| Crystal | Space group | System | Method | Remark | Result | experimental value |
|---|---|---|---|---|---|---|
| PtBa3As4 | #12 | cobalt substituting for platinum, 1 in 5 | DFT-PBEsol | doubtful: the moment doesn't fit the electron count, so bands are partly filled on this k-mesh | total magnetic moment per cell 0.846 μ_B; largest single-site spin moment (m_max) 0.900 μ_B | - |
| LaMgSi2 | #141 | - | r2SCAN+D4+SOC | - | near-Fermi-level density of states (DOS, window half-width ≈ 0.4 eV) 0.240 states/eV per atom | - |
| Ir3Mo | #194 | indium substituting for molybdenum, 1 in 6 | TM | - | near-Fermi-level density of states (DOS, window half-width ≈ 0.4 eV) 0.523 states/eV per atom | - |
| Ni3Co3V | #176 | - | DFT-PBEsol | without LO-TO splitting | highest phonon wavenumber at q = 0 (without LO–TO splitting) 309 cm^-1 | - |
| Ru2PtNiAl4 | P4/mmm | (110) surface, 6.4 Å film | vdW-DF3-opt1 | - | workfunction 5.00 eV | - |
| In4MnCaSe8 | #160 | gallium substituting for indium (6-fold site), 1 in 8 | DFT-PBEsol | - | lattice parameter a 8.129 Å; cell length c 19.43 Å; average distance from the dopant site to its 6 nearest neighbors 2.655 Å; ΔV/V (per-atom volumes) -1.361 % | - |
| Zr5Te4 | I4/m | (001) surface, 7.6 Å film | DFT (LDA) | doubtful: it includes the strain energy of another functional's geometry | surface energy γ 1.47 J/m2 | - |
| MgCd2Se3 | Imm2 | (010) surface, 19.2 Å film | DFT-HSE06 | - | calculated band-gap energy 2.38 eV | - |
| tetragonal NbYO4 | #88 | bismuth substituting for niobium, 25% Bi | HSE12 | doubtful: the cells may differ in a second way, such as a distortion that only some of them made, so their differences needn't come from the stated change | calculated largest energy gap near the Fermi level 4.269 eV; calculated HOMO-LUMO gap 4.269 eV | undoped NbYO4 (C2/c): band gap = 4.1 eV (powder, absorption edge and luminescence excitation) |
| GaRh2YSi | #129 | hafnium substituting for yttrium, 1 in 8 | DFT-PBEsol | - | near-Fermi-level density of states (DOS, window half-width ≈ 0.4 eV) 0.459 states/eV per atom | - |
| chalcopyrite BeSiAs2 | - | - | DFT-PBEsol | - | heat of formation -0.20 eV/atom | - |
| ordered Sn0.25Si0.75 | #156 | arsenic substituting for tin (site 2 of 2), 1 in 8 | BLYP | - | near-Fermi-level density of states (DOS, window half-width ≈ 0.4 eV) 0.162 states/eV per atom | - |
| MnK2Cl4Br2 | #139 | (101) surface plane, 5.7 Å film | DFT-r2SCAN | - | largest single-site spin moment (m_max) 3.075 μ_B | - |
| La6RhTe2 | P-62m | Br substituting for Te, 25% Br | DFT (LDA) | - | near-Fermi-level density of states (DOS, window half-width ≈ 0.4 eV) 1.057 states/eV per atom | - |
| Mn4NbZr | #216 | lead substituting for niobium, 1 in 4 | DFT-r2SCAN | - | near-Fermi-level density of states (DOS, window half-width ≈ 0.4 eV) 0.747 states/eV per atom; electron spin polarization in an energy window around EF -20.79 %; largest single-site spin moment (m_max) 3.521 μ_B | - |
| Co8Nb2TaTi | #156 | platinum substituting for cobalt (site 4 of 4), 1 in 24 | DFT-PBEsol | - | near-Fermi-level density of states (DOS, window half-width ≈ 0.4 eV) 1.411 states/eV per atom; electron spin polarization in an energy window around EF -6.87 %; total magnetic moment per cell 8.767 μ_B; largest single-site spin moment (m_max) 0.608 μ_B | - |
| Ga7As3Sb4 | #8 | silicon substituting for gallium (site 5 of 7), 1 in 21 | DFT-r2SCAN | - | lattice parameter a 7.284 Å; unit cell dimension b 4.219 Å; cell length c 24.10 Å; average distance from the dopant site to its 4 nearest neighbors 2.538 Å; ΔV/V (per-atom volumes) 0.275 % | - |
| MoSnSe4 | #8 | - | OFR2 | - | near-Fermi-level density of states (DOS, window half-width ≈ 0.4 eV) 0.493 states/eV per atom | - |
| PtFeRuV | #47 | neutral vanadium vacancy defect, 32-atom cell, from the pure elements | DFT-r2SCAN | doubtful | energy of formation 2.85 eV | - |
| ordered Ta0.75Nb0.25Zn | #107 | - | DFT-PBEsol | - | near-Fermi-level density of states (DOS, window half-width ≈ 0.4 eV) 0.802 states/eV per atom; largest normal-mode wavenumber at the simulation cell's Brillouin-zone center 205.3 cm^-1; alloy formation enthalpy from the P4/nmm parent compounds TaZn and NbZn 0.534 meV/atom | - |
| LaLuO3 | R-3 | neutral La-on-Lu antisite, 30-atom cell | DFT-PBEsol | - | calculated largest energy gap near the Fermi level 3.750 eV; calculated HOMO-LUMO gap 3.750 eV | undoped LaLuO3 (perovskite, Pnma): optical gap = 5.6 eV |
| GaBi3S3Se3 | #6 | - | MACE-MPA-0 (machine-learned potential) | doubtful: it includes the strain energy of another functional's geometry | heat of formation -0.39 eV/atom | - |
| LuYH2O2S2 | #6 | - | DFT-HSE06 | - | atomic volume 15.1 Å^3/atom | - |
| PbBAsO5 | #144 | neutral oxygen vacancy defect (site 3 of 5), 24-atom cell, from the pure elements | DFT-PBEsol | - | energy of formation 1.52 eV | - |